First-principles data

Compound  Space group  System  Theory  Remark  Result  measured
B8 Cu1 P8 Si15  C2  (221) slab  DFT-r2SCAN  -  γ_surf 1.57 J/m2  -
La2 Li1 S3  C2/m  -  DFT-r2SCAN  -  formation enthalpy -2.18 eV atom⁻¹  -
cinnabar-type HgSe  P3221  Ag on Hg's site  the study of a defect (r2SCAN+rVV10, against HSE06's band edges)  -  energy of formation of the defect with the Fermi energy at the gap centre, in the growth limit that favours it 0.28 eV  -
Hf2 N3 Ti1  I4/mmm  fluorine interstitial  DFT-r2SCAN  -  V(host + one F atom) − V(host) 11.1 Å^3; total magnetic moment of the cell with one extra F atom relative to the pristine cell 0.00 Bohr magnetons  -
Au2 O8 Ra4 Sr1  I4/mmm  -  DFT-HSE06  -  calculated direct gap Eg^dir 2.47 eV; calculated band gap in the presence of spin-orbit coupling 2.47 eV  -
Pd5 Sb1 Si1  P4/mmm  -  DFT-r2SCAN  -  formation enthalpy -0.54 eV atom⁻¹  -
Al2 Ga1 N3  Cm  -  a calculation of effective masses (r2SCAN on HSE06's structure, without spin-orbit coupling)  -  energy separation between the CBM and the opposite-spin conduction band edge 0.00 eV; energy separation to the next conduction band at the CBM 1.90 eV; minimum splitting between the top two valence bands near the VBM 0.00 eV; hole effective mass in the lightest direction 1.49 m_e; largest principal effective mass of holes 3.04 m_e; energy separation between the VBM and the opposite-spin valence band edge 0.00 eV  -
Ir3Si  I4/mcm  -  DFT-PBEsol  -  formation enthalpy -0.41 eV atom⁻¹  formation enthalpy -36.7 kcal/mol (298 K)
chalcopyrite ZnSiP2  I-42d  -  NEVPT2  -  ligand-field excitation energy to the ⁴T_1(F) state of cobalt(II) 1.15 eV; Co²⁺ ⁴A_2 → ⁴T_1(P) transition energy 2.50 eV  -
ZrOTe  P4/nmm  (001) surface  r2SCAN+D4  -  ionization potential 5.45 eV  -
As2 S1 Te2  R-3m  -  optB86b-vdW  -  net magnetization 0.00 Bohr magnetons per atom  -
Cr8 Lu1 O48 Sc7 Te8  P-1  -  r2SCAN+U  -  net magnetization 0.00 Bohr magnetons per atom  -
LiNi4Al3  P4/mmm  -  DFT-r2SCAN  -  mean energy for a set of vacant lattice sites 0.92 eV  -
As2 Se2 Te1  C2/m  -  vdW-DF3-opt2  -  formation enthalpy -0.09 eV atom⁻¹  -
As4 Ba3 Si2  C2/c  -  DFT-r2SCAN  -  volume 30.7 Å3/atom  volume 30.00 Å³/atom (diffraction)
Ba5Nb2O9(O2)  C2/c  -  DFT-HSE06  -  net magnetization 0.00 Bohr magnetons per atom  -
MgAl2SiN4  Pmn21  -  DFT-r2SCAN  -  average surface energy of the equilibrium crystal shape 2.434 J/m2; Wulff area fraction of the main facet family 34 %; flatness of the equilibrium crystal habit 1.11; E_f of a 5 nm nanoparticle -1.285 eV atom⁻¹  -
ScZr2N3  Immm  -  r2SCAN+rVV10  -  bulk elastic modulus 252 GPa  -
Cu1 Ga5 Se8  C2  -  DFT-HSE06  -  calculated direct gap Eg^dir 1.35 eV; calculated band gap in the presence of spin-orbit coupling 1.30 eV  -
Ni3 W1  Pmmn  (001) slab, no spin  DFT-PBEsol  -  γ_surf 2.61 J/m2  -
C1 Y1 Zn1  Cmcm  -  rev-vdW-DF2  -  mass per unit volume 5.92 g/cm³; E_hull (compound itself excluded from the hull) 219 meV/atom; density of states at the Fermi energy 0.45 per eV per atom  -
Co1 Pd1 V6  Pm-3  (321) slab  DFT-r2SCAN  -  γ_surf 2.71 J/m2  -
defect chalcopyrite ZnAl2Se4  -  -  DFT-HSE06  -  calculated electronic band gap 3.27 eV  band gap 3.5 eV (single crystal, 298 K)
Ge1 In2 Se4  C2/m  chlorine at the selenium position  a hydrogen-like model (on r2SCAN+rVV10's band mass)  a hydrogen-like estimate  min(ET − EV, EC − ET) for the deepest defect level in HSE06 0.00 eV; Cl donor level below the conduction band minimum (HSE06) 0.00 eV  -
Sm2Pd5Cu5  Cmmm  neutral Cu vacancy, Cu-rich  DFT-r2SCAN  -  defect formation enthalpy ΔHf 0.86 eV  -
Ni2 O4 Ti1  Fd-3m  -  harmonic phonons (r2SCAN, with PBEsol+U's Born charges)  -  min ω_opt(Γ) (r2SCAN, < 0 if imaginary) 162 cm-1; highest Γ-point phonon frequency without LO-TO splitting (r2SCAN) 749 cm-1; lowest wavenumber of the cell-doubling phonons calculated with r2SCAN (negative if imaginary) 112 cm-1; r2SCAN imaginary soft-mode frequency (most negative value, 0 if none) 0 cm-1; r²SCAN maximum phonon frequency ω_max 778 cm-1; mean phonon wavenumber at the r²SCAN level 365 cm-1  -
O1 Zn3 Zr3  Fd-3m  -  r2SCAN+rVV10  -  calculated electronic band gap 0.00 eV  -
Cd1 Mg1 S4 Zn2  I-42m  -  DFT-r2SCAN  -  mass per unit volume 3.79 g/cm³; E_hull (compound itself excluded from the hull) 25 meV/atom; cohesion energy 3.28 eV atom⁻¹  -
orthorhombic SiAs2  Pbam  -  vdW-DF-cx  -  mass per unit volume 4.40 g/cm³; E_hull (compound itself excluded from the hull) -15 meV/atom  density 4.3 g/cm³
O28 Si8 Ti7 Y1  P1  -  r2SCAN+U  -  bulk elastic modulus 162 GPa  -
Ag1 Sb2 Y1  P4/nmm  (001) slab  DFT-r2SCAN  -  workfunction 4.82 eV  -
Ge2 Se6 Si1  Ibam  -  G0W0 from r2SCAN  -  calculated electronic energy gap Eg in the G0W0 approximation 2.17 eV  -